Computed values

LaZrO2 (space group R-3m); r2SCAN; calculated density 7.642 g/cm^3; mean nearest-neighbour distance 2.346 angstrom; lattice parameter along the a axis 3.399 angstrom; c lattice constant 17.08 angstrom; O-site bond length averaged over the 3 nearest neighbours 2.254 angstrom
alpha-AgGaO2, +0.8% strain applied along the [0001] axis; HSE06; volume 12 Å³ per atom; vs expt.: unstrained AgGaO2 (Pna21): volume = 13.59 Å³/atom (293 K, diffraction)
ScAlTa2O8 (space group No. 82); HSE06; calculated direct gap E_g,dir 5.154 eV
GaAl2P3 (space group No. 9), +2% [100] uniaxial strain, lateral dimensions fixed; GFN1-xTB (tight binding); energy difference ΔE with respect to the unstrained lattice 3.313 meV atom⁻¹; uniaxial stress (+ tensile, − compressive) 2.425 GPa
Ta3Nb7 (space group C2/m), +1% biaxial strain in the (010) plane; PET-MAD-S 1.6 (machine-learned potential); energy difference ΔE with respect to the unstrained lattice 1.016 meV atom⁻¹; average of the two in-plane principal stresses (tension taken as positive) 0.906 GPa
infinite-layer SrCuO2 (space group No. 123), at 4 gigapascals; HSE12s+SOC; DOS within ~0.2 eV of E_F 0.138 states/eV per atom
C4H20Cl6Ir2O6 (space group No. 2), +1.6% biaxial strain parallel to (001), zero out-of-plane strain; HSE06+D3(BJ) (remark: doubtful); directionally averaged hole effective mass (harmonic mean) 8.086 m₀
epsilon-FeSi, -4.5% biaxial strain parallel to (110), zero out-of-plane strain; PBEsol; calculated bandgap 0.0 eV; vs expt.: unstrained FeSi (P213): band gap = 0.04 eV (approximate value, correlation-induced gap)